First-principles data

Compound; Space group; System; Functional; Remark; Result; measured
MoVIr2; P4/mmm, tetragonal; -; r²SCAN; -; "basal-plane ρλ 5.313 10⁻¹⁶ Ω m²; ρλ along the c-axis 8.289 10⁻¹⁶ Ω m²"; -
CsKPt3Se4; Fmm2, orthorhombic; -; WC; -; V/N 27.8 Å³/atom; -
CaAgSi3; I4mm; -; r²SCAN; -; ΔH_f -0.14 eV/atom; -
Zr2AuCu; Cmmm, orthorhombic; -; HSE06; -; ΔH_f -0.23 eV/atom; -
GaAl2BP4; R3m, rhombohedral; -; LDA; -; V/N 17.7 Å³/atom; -
Pb5ZnS3Se3; R3, rhombohedral; -; HSE06; -; computed lowest direct bandgap 2.085 eV; -
CuAuAl2S4; I-4, tetragonal; -; mBJ; -; conduction-band effective mass 0.27 mₑ; -
Nb5Cr; Cmmm, orthorhombic; -; PET-OMat-S (machine-learned potential); -; "Hill shear modulus 23.69 GPa; aggregate Young's modulus Y (VRH) 68.08 GPa; maximum phonon frequency at Γ (simulation cell) 243.5 cm⁻¹; Voigt-Reuss-Hill Poisson ratio ν_VRH 0.437; longitudinal acoustic velocity (polycrystalline average) 5.042 km s⁻¹; speed of sound (shear waves, polycrystal) 1.691 km s⁻¹"; -
C4VMo7; P3m1, trigonal; -; PET-OMat-S (machine-learned potential); -; "speed of sound (shear waves, polycrystal) 3.932 km s⁻¹; θ_D from the mean sound velocity 563.1 K"; -
Co2PtNiAlSi; I212121, orthorhombic; -; r²SCAN; -; near-Fermi-level density of states (DOS, window half-width ≈ 0.4 eV) 0.836 states/eV per atom; -
K2CdSnS4; I-42m, tetragonal; external pressure of 3 GPa; GGA-PBEsol; without LO-TO splitting; top zone-centre optical mode 359 cm⁻¹; -
chalcopyrite silver gallium selenide; -; external pressure of 6 GPa; r²SCAN; without LO-TO splitting; top zone-centre optical mode 278 cm⁻¹; AgGaSe2 (I-42d) at ambient pressure: highest zone-centre phonon = 254.8 cm⁻¹ (Raman scattering)